Formula  Symmetry  System  Method  Remark  Result  experiment
Mg2CdZnSe4  Cm  -1.6% biaxial strain in the (001) plane  DFT (r2SCAN)  -  frequency of the lowest Γ-point optical mode (negative values denote imaginary frequencies) 42.81 cm-1; average electronic part of the relative permittivity 5.194; isotropically averaged refractive index n(λ → ∞) 2.279  -
Ge6SiC  R3m  +1% uniaxial strain along [0001]  hybrid DFT (HSE06)  -  volume per atom 20 Å³/atom  -
ZrV5O3  P31m  -  vdW-DF2  -  DOS within ~0.2 eV of E_F 0.949 states/eV per atom  -
ZrSnPtS6  P3m1  -  DFT (r2SCAN)  -  calculated minimum direct band gap 1.502 eV  -
CoMg  Pm-3m  -  WC  -  DOS within ~0.2 eV of E_F 1.669 states/eV per atom; average electron speed at the Fermi level 2.291 10⁵ m/s; spin polarization near the Fermi level -82.95 %; maximum site-projected spin moment 0.765 μ_B  -
In2AlPSb2  I-4m2  -  MACE-MPA-0 (machine-learned potential)  -  ΔH_f -0.2 eV/atom  -
Ca4PbTeSe4  I4/m  -  DFT (r2SCAN)  -  electron band mass 0.45 m_0  -
BaCa3O4  Cmmm  -  hybrid DFT (HSE06)  -  ΔH_f -2.8 eV/atom  -
VWO5  P4/n  -  HISS  doubtful  electron band mass 1.12 m_0  -
ZnIn3AsTe4  P1  -  PET-OMAD-S (machine-learned potential)  -  bulk modulus K 30 GPa  -
Hf3TiC2N2  Cmmm  -  DFT (PBEsol)  -  Debye temperature from elastic constants 605.4 K  -
PbWF6  R-3  -  MGGAC  -  calculated band gap 0.0 eV  -
3R-NbS2  -  -  r2SCAN+D3(BJ)  without LO-TO splitting  top zone-centre optical mode 392 cm-1  highest zone-centre phonon 450 cm⁻¹ (3-layer polytype, Raman spectroscopy)
HfTa2Pt2S10  C2/m  -  DFT (LDA)  doubtful: it includes the strain energy of another functional's geometry  ΔH_f -1.0 eV/atom  -
K2LuGaO4  P2/m  -  MACE-MPA-0+D3(BJ) (machine-learned potential)  -  frequency of the lowest Γ-point optical mode (negative values denote imaginary frequencies) 78.87 cm-1  -
anatase-type ZrO2  I41/amd  -  PET-OMat-S (machine-learned potential)  -  volume per atom 15 Å³/atom  ZrO2 (P21/c): volume 11.70 Å³/atom (diffraction)
CsKNaLuF6  I-4  -  hybrid DFT (HSE06)  -  calculated band gap 8.6 eV  -
Au3Cu5  Cmmm  -  EAM (force field)  -  frequency of the lowest Γ-point optical mode (negative values denote imaginary frequencies) 66.01 cm-1  -
Cu2HfAs2  P-3m1  -  DFT (PBEsol)  -  frequency of the lowest Γ-point optical mode (negative values denote imaginary frequencies) 84.90 cm-1  -
CaNi3ZnAl  P2/m  -1.5% uniaxial strain along [100]  DFT (r2SCAN)  -  a-axis lattice constant 4.883 angstrom; unit-cell edge length b 3.972 angstrom; c lattice constant 5.103 angstrom; ρ 5.829 g/cm³; average nearest-neighbour interatomic distance 2.521 angstrom; smallest first-neighbour distance of zinc 2.546 angstrom  -
CuAlTe2  I-42d  -  r2SCAN+D3(BJ)  -  average electronic part of the relative permittivity 8.555; isotropically averaged refractive index n(λ → ∞) 2.925  refractive index 3.3 (chalcopyrite)
Ta7Mo  Cmmm  -0.8% biaxial strain in the (010) plane  TPSS  -  DOS within ~0.2 eV of E_F 1.178 states/eV per atom  -
BaAgGa3  I4mm  -  r2SCAN+D3(BJ)  -  DOS within ~0.2 eV of E_F 0.390 states/eV per atom  -
HfNiSi4  R-3m  on the lattice of TiNiSi4  DFT (r2SCAN)  doubtful: the average over energy may be far from the value at the Fermi level itself, and can even change the other way  DOS within ~0.2 eV of E_F 0.270 states/eV per atom  -
SnTeHBr  R3m  -  r2SCAN+D3(BJ)-ATM+SOC  -  ΔH_f 0.0 eV/atom  -
Li3GaP2O8  C2/m  -  r2SCAN+D4  -  calculated minimum direct band gap 5.315 eV  -
Sc6Zn2CO  Fm-3m  -  DFT (PBEsol)  -  ΔH_f -1.0 eV/atom  -
VTiCN  R3m  at 5 GPa  GFN1-xTB (tight binding)  -  frequency of the lowest Γ-point optical mode (negative values denote imaginary frequencies) 191.4 cm-1  -
Na2ThAu2Te4  C2/m  -  DFT (PBEsol)  doubtful  volume per atom 29 Å³/atom  -
Ga6P2AsSb3  P3m1  +1.2% uniaxial strain along [0001]  GAM  -  calculated band gap 0.0 eV  -
Ba2Sr2Zn  P4/mmm  -  DFT (PBEsol)  -  basal-plane ρλ 32.08 10⁻¹⁶ Ω m²; out-of-plane (c-axis) ρλ product 25.24 10⁻¹⁶ Ω m²; Poisson's ratio (Voigt–Reuss–Hill average) 0.270; v_L (polycrystal) 2.702 km s⁻¹; polycrystalline shear wave velocity 1.518 km s⁻¹; Debye temperature from elastic constants 136.6 K  -
SrSb  Immm  -  PET-OMat-S (machine-learned potential)  -  volume per atom 40 Å³/atom  -